Calculated properties

According to optB88-vdW, Co4PdCu in P-6 has a calculated electronic band gap of 0.00 eV.
At the r2SCAN+rVV10 level, Ti3Cr3CN5 in P3m1 shows a magnetization M of 0.70 μB/atom.
At the SevenNet-0 (machine-learned potential) level, Ag4S6SeTeTl4 in P1 (+2.4% axial strain in the [001] direction) shows a V/N of 27.9 Å³ per atom.
Experiment gives CS14 (R-3m) at ambient pressure a volume of 25.30 Å³/atom (diffraction). According to r2SCAN+D4, CS14 in R-3m (6 GPa) has a V/N of 20.1 Å³ per atom.
At the AM05 level, HgS4Zn3 in R3m shows an electron band mass of 0.15 m₀.
According to vdW-DF-cx, AlInLa2O6 in R-3 has an electron band mass of 0.64 m₀.
At the r²SCAN level, Cu2MgS4Si in I-42m shows an electron band mass of 0.27 m₀.
At the r²SCAN level, Ta3V4 in I4/mmm shows an electronic DOS in a window of about ±0.2 eV centered on the Fermi energy of 1.558 states/eV per atom.